DFT results

We ran MACE-MPA-0 (machine-learned potential) on triclinic K2SeSO8 (P1, triclinic) and found that its V/N is 18 Å^3/atom.
When cubic InFe2Mn (Fm-3m, cubic) is calculated with DFT (LDA), the V/N is 12 Å^3/atom.
We ran DFT-PBEsol on rhombohedral Hg3BeTeS3 (R3m, rhombohedral) (-1.6% [1-100] uniaxial strain) and found that its V/N is 24 Å^3/atom.
When monoclinic HgZnCd2Te4 (Pm, monoclinic) is calculated with DFT (LDA), the V/N is 32 Å^3/atom.
We ran DFT-PBEsol on rhombohedral CdSe (cadmium(II) selenide) (R3m, rhombohedral) and found that its V/N is 28 Å^3/atom. Experimentally, CdSe (P63mc) has a volume of 28.05 Å³/atom (diffraction).
When tetragonal SnGa2MgAs4 (I-42m, tetragonal) is calculated with hybrid DFT (HSE06), the V/N is 25 Å^3/atom.
We ran DFT (r2SCAN) on cubic SnCa6O8 (Fm-3m, cubic) (at 4.5 GPa) and found that its V/N is 14 Å^3/atom.
We ran DFT (LDA) on tetragonal Zn2STe (P-4m2, tetragonal) (+1.6% [001] uniaxial strain) and found that its V/N is 23 Å^3/atom.
When orthorhombic Ti2PbO5 (Pmmn, orthorhombic) (at 6 GPa) is calculated with DFT-PBEsol, the V/N is 11 Å^3/atom.
When monoclinic SnGe3S8 (C2/m, monoclinic) is calculated with PET-MAD-S 1.6+D3(BJ) (machine-learned potential), the V/N is 20 Å^3/atom.
When purple plague (gold dialuminide) is calculated with hybrid DFT (HSE06), the V/N is 18 Å^3/atom. Measurements on AuAl2 (Fm-3m) find a volume of 18.00 Å³/atom (diffraction).
When cubic MgTe (magnesium telluride) (F-43m, cubic) (+1% [110] uniaxial strain) is calculated with PET-OMAD-S (machine-learned potential), the V/N is 33 Å^3/atom. As measured, unstrained MgTe (P63mc) has a volume of 32.42 Å³/atom (diffraction).